Calculated properties

L12 Zn3Nb; WC; volume: 14.6 A^3/atom; vs measured: volume = 15.22 Å³/atom (diffraction)
Au3Ag3Sb2 (P-6m2); PBEsol; ΔHf: 0.01 eV atom⁻¹
SrPbTiSnO6 (P42/mmc); HSEsol (remark: doubtful: it includes the strain energy of another functional's geometry); relative energy vs. F-43m ordering: 8.874 meV per atom
cubic perovskite VSrO3, under 12 GPa; PBE+U (remark: doubtful); largest local spin magnetic moment μ_spin: 1.110 Bohr magnetons
GeSi2C2Sn (P3m1, #156); SevenNet-0 (machine-learned potential); lowest zone-center optical phonon frequency (negative if imaginary): 44.03 cm-1
AlBNAs (P-6m2, #187), fixed AlBNP cell; PBE+D3(BJ); calculated VBM–CBM gap: 0.45 eV
SnHfPb2O6 (P4mm, #99), P4mm ordering, 67% unlike pairs; rev-vdW-DF2; relative energy vs. I4mm ordering: 7.407 meV per atom
GaTiLa2O6 (P4/mmm, #123); PBE; net magnetization: 0.06 μB/atom
Ti3HfO8 (Immm, #71); PBE+U; relative energy vs. Cmmm ordering: 1.137 meV per atom
Al2SnGeO6 (R3, #146); MACE-MPA-0 (machine-learned potential); ΔHf: -2.18 eV atom⁻¹
Cu2Au (P-3m1, #164), uniaxial strain ∥ [0001]: -3%; LDA; average transverse strain: 1.045 %
Ti2PbSrO6 (P4/mmm, #123), biaxial ε∥ = +1%, (001) plane; r2SCAN; elastic strain energy: 2.697 meV per atom; half-trace of the in-plane stress tensor (compression negative): 3.513 GPa
HgBa2Ca2Cu3O8 (P4/mmm), -0.5% biaxial strain in the (001) plane; PBE; unit cell dimension a: 3.883 Å; length of lattice vector c: 16.32 Å; D_calc: 5.899 g/cc; average nearest-neighbor distance ⟨dNN⟩: 2.127 Å; minimum first-shell coordination distance d_min of Hg: 2.011 Å; distance from mercury to the furthest atom in its first coordination sphere: 2.011 Å; vs measured: unstrained HgBa2Ca2Cu3O8 (P4/mmm): a = 3.85, c = 15.85 Å (oxygen content 8+δ)
SnP5, sheet; LDA; work function: 5.05 eV
Al4PAs3 (R3m); PET-OMAD-S (machine-learned potential) (remark: without LO-TO splitting); maximum zone-center phonon frequency (no LO-TO splitting): 430 cm-1
Fe2PdZn (P4/mmm); PBEsol (remark: not the ground state); net magnetization: 0.00 μB/atom
thortveitite-type Mg2As2O7 (C2/m); CHGNet 0.3.0 (machine-learned potential); volume: 12.3 A^3/atom; vs measured: volume = 11.77 Å³/atom (diffraction)
Hf2VSe6, sheet, +0.5% biaxial strain in its plane; WC; net magnetization: 0.13 μB/atom
Ca6CAs2Te (P4/mmm, #123); MACE-MPA-0 (machine-learned potential); ΔHf: -0.31 eV atom⁻¹
cubic barium metatitanate (Pm-3m, #221), applied [110]–[001] shear of +5.4%; PBE; calculated smallest direct gap: 1.577 eV; vs measured: unstrained BaTiO3 (Pm-3m): band gap = 3.41 eV (thermal gap from high-temperature equilibrium conductivity (above 600 C), conductivity minimum vs PO2)
AuNa2KO2 (I4mm, #107); PBEsol+D4 (remark: doubtful); hole eff. mass (directional harmonic avg.): 2.002 m0
SnCdSeTe (P-6m2, #187); rev-vdW-DF2; mean density of states in a window of roughly ±0.2 eV centred on EF: 0.190 states/eV per atom
MnFeNi6 (P4/mmm), -0.8% uniaxial strain along [001]; MEAM (force field); volume: 11.2 A^3/atom
HgCdS2 (Cm, #8), uniaxial strain ∥ [100]: -1%; HSE06@PBE; calculated VBM–CBM gap: 1.20 eV